First-principles data

Formula; Symmetry; System; Theory; Computed Eg (direct) [eV]; experiment
orthorhombic SiCO₄; Cmmm; 3 GPa; GW (G0W0@PBE); 3.918; -
tetragonal Sr₃Hf₂SnO₉; P4/mmm; +3.6% shear deformation between [110] and [001]; r2SCAN meta-GGA; 3.732; -
wurtzite SiGe; -; -; PW91; 0.386; -
trigonal MgGe₃Zn₂O₆; P3m1; at the lattice parameters of MgSn₃Zn₂O₆; DFT (PBEsol); 0.990; -
orthorhombic PbAs₂S₄; Pnma; 4 GPa; HSE06@PBE; 1.383; -
Mg2Zn2S3Se; Amm2; +2% biaxial strain in the (100) plane; GLLB-SC; 3.466; -
triclinic Mg₅Zn₃Se₆Te₂; P1; P1 configuration, 50% heteroatomic pairs; PBE0@PBE; 3.170; -
rhombohedral ScIn₂AlO₆; R3; -; DFT (PBE); 2.256; -
monoclinic InHgAsS₃; Cc; +1.5% biaxial strain in (001), no Poisson relaxation; HSE06@PBE; 1.696; -
Ge3Si3N8; C2; +2.4% uniaxial strain along [001]; DFT (PBE); 3.252; -
GeSi2N4; P21/m; +2% uniaxial strain along [010], other dimensions held; HSE06@PBE; 5.202; -
pyrochlore lutetium titanate; -; -2% (001) biaxial strain; HSE06 hybrid DFT; 3.992; -
trigonal W₂S₃Te; P3̄m1; -; HSE06@PBE; 1.988; -
KNbWO6; Imma; -; HSE06@PBE; 4.671; -
Pb2TiSnO6; Fm-3m; -; DFT (PBE); 2.554; -
monoclinic W₃MoSe₄Te₄; Cm; +0.8% (100) biaxial strain; HSE06@PBE; 1.316; -
rhombohedral K₄ZnAsP; R3m; [112̄0] axis strained uniaxially by +3%; PBE0@PBE; 2.121; -
Ba2SrSn3O9; P2/m; on the lattice of Ba2SrTi3O9; DFT (PBEsol); 3.061; -
rhombohedral YGa₃O₆; R3; -; DFT (PBE); 2.854; -
8H-zinc sulfide; -; -1.5% biaxial strain in (101̄0), no Poisson relaxation; DFT-LDA; 1.928; unstrained ZnS (8H, P63mc): band gap = 3.83 eV
gamma-silicon nitride; Fd3̄m; +1% (001) biaxial strain; DFT-LDA; 3.038; unstrained Si3N4 (γ, spinel, Fd-3m): band gap = 5.05 eV
cubic cesium platinum iodide (Cs₂PtI₆); Fm3̄m; -; GLLB-SC; 1.161; optical gap = 1.3 eV (powder, UV-vis-NIR with integrating sphere)
cubic CdZnGa₄O₈; F4̄3m; 10 GPa; r2SCAN meta-GGA; 2.906; -
monoclinic GeSn₃O₈; C2/m; -; PBE+D3; 1.019; -